Computed values

MS-PBEl gives WRh₂ (space group Immm) an enthalpy of formation of -0.20 eV per atom.

HSE06 gives Pb2TeBr2 (space group C2/m) a computed band gap of 2.26 eV.

PET-OMAD-S (machine-learned potential) predicts that LiAgAl₂Se₄ (space group I4̄2m) has a bulk modulus K of 49 GPa.

PBEsol+D3(BJ) predicts that BaCa₃O₄ (space group P6₃/mmc) has a conduction-band effective mass of 0.75 m₀.

MACE-MPA-0 (machine-learned potential) gives In₅Al₃P₈ (space group Cm) a lowest zone-center optical phonon frequency (negative if imaginary) of 51.85 1/cm.

WC predicts that TiCuAl (space group P4/nmm) has a computed band gap of 0.00 eV.

PBEsol gives YAl₂S₃ (space group P3̄m1) a V/N of 17.5 Å3/atom.

As measured, unstrained NiWO4 (P2/c) has a volume of 10.65 Å³/atom (diffraction). HSE06 gives NiWO4 (space group P2/c) (-1.5% biaxial strain in the (100) plane) (remark: not the ground state) a V/N of 10.5 Å3/atom.

r2SCAN+D3(BJ) gives SnWMoS6 (space group Cm) (+2% uniaxial strain along [010], other dimensions held) a strain energy per atom of 4.833 meV per atom and an axial stress under uniaxial loading (tensile positive) of 3.842 GPa.

PBEsol gives Ba₂AlNbO₆ (space group Fm3̄m) (+1% [111] uniaxial strain) a static relative permittivity of 27.5.

r2SCAN predicts that MgHgSi₂Sb₄ (space group I4̄) has a bulk modulus K of 50 GPa.

r2SCAN+rVV10 predicts that KNa₂AsS₄ (space group I4̄2m) has an enthalpy of formation of -1.02 eV per atom.